Calculated properties

When potassium hydride (space group Fm-3m) is calculated with B3LYP, the calculated smallest direct gap is 4.99 eV.
When B2 caesium bromide (using the r2SCAN-rVV10 relaxed structure) is calculated with CAM-B3LYP, the calculated band gap is 8.64 eV. Experiment gives it a band gap of 7.3 eV.
When tetragonal TlInTe2 (space group I4/mcm) is calculated with B3LYP, the calculated band gap is 1.87 eV. When it is measured, the band gap is 0.86 eV (indirect).
When stolzite (lead tungsten oxide) is calculated with HSE06, the V/N is 15.2 Å³/atom. As measured, it has a volume of 15.04 Å³/atom (290 K, diffraction).
When NaTl-type lithium aluminide is calculated with RPBE, the V/N is 16.5 Å³/atom.
When LiH (space group Fm-3m) (on the r2SCAN structure) is calculated with QSGW, the calculated band gap is 6.39 eV.
When trinickel tellurate (space group R3) (geometry optimized at the r²SCAN+U level) is calculated with PBEsol with ACBN0's U's, the calculated band gap is 2.39 eV. In the lab, Ni3TeO6 (R3) shows a band gap of 2.6 eV (single crystal, optical transmittance).
When zirconium tin carbide MAX phase (space group P63/mmc) is calculated with PBE, the shear modulus of a randomly oriented polycrystal is 80.8 GPa, the isotropic modulus of elasticity E is 201 GPa, the Poisson coefficient ν in the isotropic approximation is 0.240, the elastic stiffness coefficient c11 is 227 GPa, the elastic stiffness coefficient c12 is 63.2 GPa and the elastic stiffness coefficient c13 is 88.0 GPa. When it is measured, the Young's modulus is 178 GPa.
We ran r2SCAN+D4 on antifluorite dimagnesium germanide and found that its elastic stiffness coefficient c33 is 126 GPa, its elastic stiffness coefficient c44 is 49.7 GPa and its elastic stiffness coefficient c66 is 49.7 GPa. In the lab, it shows a C44 of 46.5 GPa (sound velocities).
We ran HSE06 with spin-orbit coupling on cesium bismuth selenide (CsBi3Se5) (space group Pnma) (using the r2SCAN-rVV10 relaxed structure) and found that its calculated band gap is 0.89 eV.
We ran vdW-DF2 on minium (trilead tetraoxide) and found that its V/N is 21.0 Å³/atom. When Pb3O4 (P42/mbc) is measured, the volume is 18.20 Å³/atom (293 K, diffraction).
When chalcopyrite cadmium germanium diarsenide (space group I-42d) (using the r2SCAN-rVV10 relaxed structure) is calculated with QSGW with the vertex, the calculated smallest direct gap is 0.58 eV. Experimentally, CdGeAs2 (I-42d) has a band gap of 0.54 eV (298 K).
When Cd12Ge17B8O58 (space group P-4) is calculated with HSEsol, the formation energy from the elements is -1.85 eV atom⁻¹.
When BaMnO3 (space group P63mc) is calculated with MS2 (remark: without LO-TO splitting), the maximum zone-center phonon frequency (no LO-TO splitting) is 677 cm^-1. In the lab, it shows a highest zone-centre phonon of 660 cm⁻¹ (single crystal, 295 K, Raman).
We ran r2SCAN+D4 on the Pd-Ti-In compound Pd2TiIn (space group Fm-3m) and found that its formation energy from the elements is -0.63 eV atom⁻¹.
We ran rVV10 on calcium magnesium orthosilicate olivine and found that its shear modulus of a randomly oriented polycrystal is 55.5 GPa, its isotropic modulus of elasticity E is 142 GPa, its Poisson coefficient ν in the isotropic approximation is 0.276, its elastic stiffness coefficient c11 is 148 GPa, its elastic stiffness coefficient c12 is 76.2 GPa and its elastic stiffness coefficient c13 is 59.5 GPa. When CaMgSiO4 (Pnma) is measured, the shear modulus is 55.2 GPa (monticellite (olivine), single crystal, 298 K, isotropic average).
When holmium(III) phosphate (space group I41/amd) is calculated with PBE+D3, the elastic stiffness coefficient c33 is 365 GPa, the elastic stiffness coefficient c44 is 76.0 GPa and the elastic stiffness coefficient c66 is 18.4 GPa.
When cuprous hydride (space group P63mc) is calculated with revTPSS, the formation energy from the elements is 0.24 eV atom⁻¹. Experiment gives it a formation enthalpy of 21 kJ/mol (298 K, standard heat of formation).
When α-gallium mononitride is calculated with HSE06 (remark: the highest polar mode's), the Γ-point TO mode frequency is 558 cm^-1. As measured, it has a zone-centre TO phonon of 558 cm⁻¹ (wurtzite, 300 K, E1, Raman scattering).
When C14 NbFe2 is calculated with HSE06+D3, the spin magnetic moment of Nb is 0.51 μB and the spin magnetic moment of Fe is 3.02 μB.
We ran rev-vdW-DF2 on tetraindium tritelluride (space group Pnnm) and found that its a-axis lattice constant is 12.896 Å, its b lattice parameter is 15.715 Å and its length of lattice vector c is 4.501 Å. In experiments on it, a = 12.756, b = 15.63, c = 4.441 Å (diffraction, on the paper's own axes).
We ran r2SCAN+D3 on calcium metaniobate (space group Pbcn) and found that its electronic part of the relative permittivity (ε_el) is 4.40.
We ran vdW-DF-cx on C1b MnNiSb and found that its a-axis lattice constant is 5.840 Å. In the lab, MnNiSb (F-43m) shows a = 5.92 Å (C1_b half-Heusler).
We ran PBE+D3 on LiAlSi2O6 (space group C2/c) and found that its shear modulus of a randomly oriented polycrystal is 78.9 GPa, its isotropic modulus of elasticity E is 199 GPa, its Poisson coefficient ν in the isotropic approximation is 0.261, its elastic stiffness coefficient c11 is 216 GPa, its elastic stiffness coefficient c12 is 90.8 GPa and its elastic stiffness coefficient c13 is 104 GPa. Measurements on it find a shear modulus of 72 GPa (spodumene, single crystal, 298 K, isotropic average) and a Poisson's ratio of 0.26 (spodumene, isotropic Voigt-Reuss-Hill average from single-crystal elastic constants). Measurements on LiAlSi2O6 (keatite type, P41212) find a Young's modulus of 118 GPa (ceramic).